Task: estimate the LDA result for MoSnSi in P3$_{2}$12, trigonal (-2% isotropic strain within the (0001) plane).
Answer: calculated band gap 0.17 eV

Q: What does MACE-MPA-0 (machine-learned potential) give for IrPdSi$_{2}$ in Pmn2$_{1}$, orthorhombic?
A: The volume is 14.7 Å³ per atom.

Task: estimate the GFN1-xTB (tight binding) result for Ag$_{7}$Cd in Cmmm, orthorhombic (+1% isotropic strain within the (010) plane).
Answer: E$_{strain}$ 0.929 meV atom⁻¹ and mean biaxial stress (tension positive) 0.736 GPa

Q: What does LDA give for ordered Ga$_{0.75}$Al$_{0.25}$As in Amm2, orthorhombic?
A: The CBM effective mass is 0.04 mₑ.

Task: estimate the PBEsol result for YScGaN$_{3}$ in P3m1, trigonal.
Answer: K$_{0}$ 196 GPa

Task: estimate the vdW-DF-cx result for Bi$_{2}$FeAlO$_{6}$ in R3, rhombohedral (+2% isotropic strain within the (0001) plane) (remark: not the ground state).
Answer: CBM effective mass 3.93 mₑ

Q: What does mBJ give for Na$_{2}$In$_{2}$GeS$_{6}$ in Cc, monoclinic ([100] axis strained uniaxially by +2.25%)?
A: The calculated direct band gap is 3.420 eV.
Experiment gives unstrained Na2In2GeS6 (Cc) a band gap of 3.17 eV (powder, 298 K, UV-vis diffuse reflectance).

Q: What does TPSS give for PtIrSi$_{2}$ in Pmn2$_{1}$, orthorhombic (remark: doubtful: it includes the strain energy of another functional's geometry)?
A: The E$_{form}$ is -0.71 eV per atom.

Q: What does rSCAN give for SnGe2Sb2Se6 in R3m?
A: The average DOS within approximately ±0.4 eV of the Fermi level is 0.167 states/eV per atom.

Q: What does SevenNet-l3i5 (machine-learned potential) give for PtPdSi in Pm (+1.5% biaxial strain in the (001) plane)?
A: The E$_{strain}$ is 3.112 meV atom⁻¹ and the mean biaxial stress (tension positive) is 2.183 GPa.

Task: estimate the r2SCAN result for Ti$_{3}$Mo$_{3}$C$_{4}$Si$_{2}$ in P3m1, trigonal.
Answer: average DOS within approximately ±0.4 eV of the Fermi level 0.469 states/eV per atom

Task: estimate the revTPSS result for ordered Ni$_{2}$Sn$_{0.5}$Si$_{0.5}$ in P-6m2, hexagonal.
Answer: calculated band gap 0.00 eV